NaBr (space group Fm-3m), on the lattice of AgBr by MACE-MPA-0 (machine-learned potential) -> longitudinal sound velocity v<sub>l</sub> (polycrystalline) 3.835 km/s, transverse sound velocity v<sub>t</sub> of the polycrystalline aggregate 2.110 km/s, Θ<sub>D</sub> (elastic) 239.3 K [experiment: unstrained NaBr (Fm-3m): longitudinal speed of sound 3.28 km/s (at 298 K); unstrained NaBr (rock salt, Fm-3m): transverse speed of sound 1.912 km/s (300 K, Hill average of single-crystal elastic constants, ultrasonic pulse); unstrained NaBr (rocksalt, Fm-3m): Debye temperature 225 K (calorimetric, low-temperature limit)]
ordered AlP<sub>0.25</sub>As<sub>0.75</sub> (space group #8) by DFT (PBEsol) -> longitudinal sound velocity v<sub>l</sub> (polycrystalline) 6.151 km/s, transverse sound velocity v<sub>t</sub> of the polycrystalline aggregate 3.411 km/s, Θ<sub>D</sub> (elastic) 402.1 K
KScTi2O6 (space group Fm-3m) by MACE-MPA-0 (machine-learned potential) -> longitudinal sound velocity v<sub>l</sub> (polycrystalline) 8.889 km/s, transverse sound velocity v<sub>t</sub> of the polycrystalline aggregate 4.990 km/s, Θ<sub>D</sub> (elastic) 732.0 K
AgInTe<sub>2</sub> (space group #123) by DFT (PBEsol) -> longitudinal sound velocity v<sub>l</sub> (polycrystalline) 3.555 km/s, transverse sound velocity v<sub>t</sub> of the polycrystalline aggregate 1.847 km/s, Θ<sub>D</sub> (elastic) 207.3 K [experiment: AgInTe2 (I-42d): longitudinal speed of sound 3.12 km/s (at room temperature, by ultrasonic pulse-echo, on a polycrystal), transverse speed of sound 1.5 km/s (at room temperature, by ultrasonic pulse-echo, on a polycrystal); AgInTe2 (chalcopyrite, I-42d): Debye temperature 156 K (calorimetric, 0 K value, low-temperature specific heat)]
BaSrZrGeO<sub>6</sub> (space group #216) by rigid-ion Morse (force field) -> longitudinal sound velocity v<sub>l</sub> (polycrystalline) 7.104 km/s, transverse sound velocity v<sub>t</sub> of the polycrystalline aggregate 3.915 km/s, Θ<sub>D</sub> (elastic) 553.2 K
Na<sub>3</sub>MgYSe<sub>4</sub> (space group #215) by PET-OMat-S (machine-learned potential) -> longitudinal sound velocity v<sub>l</sub> (polycrystalline) 3.829 km/s, transverse sound velocity v<sub>t</sub> of the polycrystalline aggregate 1.473 km/s, Θ<sub>D</sub> (elastic) 161.2 K
ZnCd3S4 (space group P-43m) by Stillinger-Weber (force field) -> longitudinal sound velocity v<sub>l</sub> (polycrystalline) 4.978 km/s, transverse sound velocity v<sub>t</sub> of the polycrystalline aggregate 2.870 km/s, Θ<sub>D</sub> (elastic) 331.0 K
Sr<sub>2</sub>TiSnO<sub>6</sub> (space group #225), in the Ba<sub>2</sub>TiSnO<sub>6</sub> lattice by MACE-MPA-0 (machine-learned potential) -> longitudinal sound velocity v<sub>l</sub> (polycrystalline) 6.502 km/s, transverse sound velocity v<sub>t</sub> of the polycrystalline aggregate 3.849 km/s, Θ<sub>D</sub> (elastic) 529.6 K
Ta (space group #229) by EAM (force field) -> longitudinal sound velocity v<sub>l</sub> (polycrystalline) 4.121 km/s, transverse sound velocity v<sub>t</sub> of the polycrystalline aggregate 2.022 km/s, Θ<sub>D</sub> (elastic) 257.9 K [experiment: longitudinal speed of sound 4.146 km/s (bcc, zero-pressure term of linear pressure relation), transverse speed of sound 2090 m/s, or 2.09 km/s (isotropic, derived from tabulated elastic moduli), Debye temperature 230 K (bcc, calorimetric)]
pyrite-type PtSb<sub>2</sub> (space group #205) by MACE-MPA-0 (machine-learned potential) -> longitudinal sound velocity v<sub>l</sub> (polycrystalline) 3.877 km/s, transverse sound velocity v<sub>t</sub> of the polycrystalline aggregate 2.133 km/s, Θ<sub>D</sub> (elastic) 247.3 K [experiment: Debye temperature 330 K (pyrite, single crystal, 0 K, calorimetric, approximate)]
SnC (space group F-43m), on the lattice of TiC by PET-OMat-S (machine-learned potential) -> longitudinal sound velocity v<sub>l</sub> (polycrystalline) 7.176 km/s, transverse sound velocity v<sub>t</sub> of the polycrystalline aggregate 3.385 km/s, Θ<sub>D</sub> (elastic) 478.9 K
AlRe3 (space group Fm-3m) by PET-MAD-S 1.6 (machine-learned potential) -> longitudinal sound velocity v<sub>l</sub> (polycrystalline) 4.657 km/s, transverse sound velocity v<sub>t</sub> of the polycrystalline aggregate 1.893 km/s, Θ<sub>D</sub> (elastic) 262.1 K